First-principles data

compound  symmetry  system  method  remark  magnetic moment [μB per atom]  experiment
Heusler VCo2Sn  -  -  LDA (VWN)  -  0.64  saturation moment per atom = 0.302 μB (L2_1 Heusler)
RuIrCo  P3m1  -  PW91  doubtful  0.43  -
FeMo  Pm-3m  superlattice period 1 + 1  WC  -  0.93  -
Ni4Co  I4/m  -  WC  -  0.83  -
MnFeW2Si4  Pmm2  superlattice period 1 + 1  PBE  -  0.24  -
Ti2CoRuPt2Cu2  Pmmm  superlattice period 1 + 1  optB86b-vdW  -  0.00  -
CuNiMnIn  P4/mmm  2 + 2 superlattice  PBEsol  -  0.99  -
Fe2Co2PdPtNi2  R3m  superlattice period 1 + 1  r²SCAN  -  1.45  -
NaCuIn2I8  P3m1  superlattice period 1 + 1  PBE+D3(BJ)  -  0.02  -
CrPI  -  sheet, bilayer, one layer rotated by 180°, P at the hollow site  rSCAN  -  0.67  -
Li2FeO2  P-3m1  -  LDA  -  0.80  -
GdScO3 (gadolinium scandate)  P3m1  superlattice period 3 + 3  PBE  -  1.40  -
CoCuAl2  P4/mmm  -  PW91  -  0.09  -
CoI2 (cobalt(II) iodide)  -  sheet, 180°-twisted bilayer, I-on-I stacking  HSE06  -  0.33  -
MnNi3Al2Zn2  P4mm  superlattice period 2 + 2  r²SCAN  -  0.36  -
FeMnB2  Pmc21  -  optB88-vdW  -  0.78  FeMnB2 (alloy, Pnma): saturation moment per atom = 0.6816 μB (magnetometry)
FeCoPtNi  Pmmm  -  PW91  -  1.38  FeCoPtNi (alloy, Fm-3m): saturation moment per atom = 1.452 μB (50 K, isothermal magnetization)
CsVBr3  P63/mmc  -  r2SCAN+rVV10  not the ground state  0.60  -
Gd2LaYO6  P3m1  superlattice period 2 + 2  PBEsol  -  1.40  -
Fe4CoCuNi2  P4/mmm  superlattice period 2 + 2  PBEsol  -  1.68  -
NiBr2 (nickel bromide)  -  sheet, double layer, interlayer rotation 180°, Br over a subsurface Br site  rSCAN  -  0.67  -
CoPtNi4Cu2  P3m1  superlattice period 1 + 1  PBE  -  0.53  -
FeWSi2  Amm2  -  PW91  -  0.23  -
double perovskite barium manganese tungstate  Fm-3m  -  HSEsol  -  0.50  -
CrPCl  -  sheet, bilayer, one layer rotated by 180°, P directly above Cr  HSE06  -  0.67  -
CrSe2 (chromium diselenide)  -  sheet, bilayer, one layer rotated by 180°, Se directly above Cr  r2SCAN+rVV10  -  0.77  -
FeCo2Mn  P4/mmm  -  PBEsol  doubtful  0.19  -
CoNiCu  Imm2  -  r²SCAN  -  0.86  -
PtIrCo  P3m1  -  PW91  not the ground state  0.60  -
ordered EuSe0.5Te0.5  P4/mmm  -  LDA (VWN)  -  3.48  -
FeNiSeTe  P3m1  superlattice period 1 + 1  PBE  -  0.54  -
MnNi3Al4  P4/mmm  -  WC  -  0.24  -